Zn₂SeS [P4̄m2], neutral selenium vacancy (V_Se) by HSE06 hybrid DFT → change in net magnetic moment per vacancy 0.00 μB
α-boron suboxide by r2SCAN+rVV10 → cell volume per atom 7 Å^3/atom; vs expt.: volume = 7.37 Å³/atom (diffraction)
ikunolite (Bi₄S₃) by optB86b-vdW → formation energy per atom -0.3 eV/atom
Cr₃AlB₄ [Pmmm], (111) face by r2SCAN meta-GGA → surface energy 2.4 J/m²
V3B4 [Immm], no spin by r2SCAN meta-GGA → cell volume per atom 8 Å^3/atom; vs expt.: V3B4 (Immm): volume = 8.52 Å³/atom (diffraction)
LuZn₃N₃ [P6₃/mmc], neutral zinc vacancy (V_Zn) by r2SCAN meta-GGA → change in net magnetic moment per vacancy 0.00 μB
Bi₂₄IrSb₇Se₄₈ [Cm] by r2SCAN+rVV10 → formation energy per atom -0.4 eV/atom
Hf₃Ni₄Ge₂Si₂ [Immm] by r2SCAN meta-GGA → net magnetic moment μ 0.0 μB/atom
Mg₂CdSe₃ [Cc] by HSE06 hybrid DFT → theoretical smallest direct gap 2.85 eV, theoretical band gap including spin-orbit coupling 2.72 eV
CsNbN₂ [Fd3̄m] by r2SCAN meta-GGA → cell volume per atom 22 Å^3/atom
Al₂SeO₆ [P4₂/mnm] by r2SCAN+rVV10 → formation energy per atom -2.2 eV/atom
TlAgCd₂Se₄ [I4̄2m] by r2SCAN meta-GGA → formation energy per atom -0.5 eV/atom